GdP5 (P21/m): calculated and measured properties

Volume. Experiment gives 20.33 Å³/atom (diffraction). Calculations give 19.63 Å³/atom with DFT (PBEsol), 20.22 Å³/atom with CHGNet 0.3.0 (machine-learned potential) and 20.74 Å³/atom with DFT (r2SCAN).